{"formula": "InAl3Sb2As2", "sg": "R3m", "case": "-1.5% biaxial strain in the (0001) plane", "xc": "DFT-r2SCAN", "average volume per atom [Å³ per atom]": 26.8}
{"formula": "CdZr3O", "sg": "Cmcm", "xc": "DFT-r2SCAN", "average volume per atom [Å³ per atom]": 18.2}
{"formula": "A15 Ti3Ir", "sg": "Pm-3n, cubic", "case": "+1.5% [110] uniaxial strain", "xc": "MACE-MPA-0 (machine-learned potential)", "average volume per atom [Å³ per atom]": 15.4, "expt.": "unstrained Ti3Ir (Pm-3n): volume = 15.71 Å³/atom (diffraction)"}
{"formula": "Mg4Sn2STe5", "sg": "P3m1, trigonal", "xc": "PET-MAD-S 1.6 (machine-learned potential)", "average volume per atom [Å³ per atom]": 27.0}
{"formula": "RuCo6Ag3", "sg": "P3m1", "xc": "DFT-PBEsol", "average volume per atom [Å³ per atom]": 12.7}
{"formula": "Hf5MoC6", "sg": "C2/m, monoclinic", "xc": "DFT-r2SCAN", "average volume per atom [Å³ per atom]": 12.0}
{"formula": "Ta8W", "sg": "I4/mmm, tetragonal", "xc": "DFT-PBEsol", "average volume per atom [Å³ per atom]": 17.5}
{"formula": "SrNiSeO6", "sg": "P312", "xc": "MS1", "average volume per atom [Å³ per atom]": 12.6}
{"formula": "Pd2Cu13", "sg": "P-1, triclinic", "case": "under biaxial strain of +1.5% in the (001) plane", "xc": "DFT-r2SCAN", "average volume per atom [Å³ per atom]": 12.1}
{"formula": "Sr2FeTaO6", "sg": "P4/mmm, tetragonal", "case": "under biaxial strain of +3% in the (001) plane", "xc": "DFT-PBEsol", "average volume per atom [Å³ per atom]": 12.8, "expt.": "unstrained Sr2FeTaO6 (P21/c): volume = 12.57 Å³/atom (diffraction)"}
{"formula": "InAl4NP4", "sg": "R3m, rhombohedral", "xc": "DFT-r2SCAN", "average volume per atom [Å³ per atom]": 19.3}
{"formula": "C8H8OS2", "sg": "P-1, triclinic", "case": "under biaxial strain of +1% in the (001) plane", "xc": "r2SCAN+D3(BJ)", "average volume per atom [Å³ per atom]": 10.4, "expt.": "unstrained C8H8OS2 (P-1): volume = 10.56 Å³/atom (123 K, diffraction)"}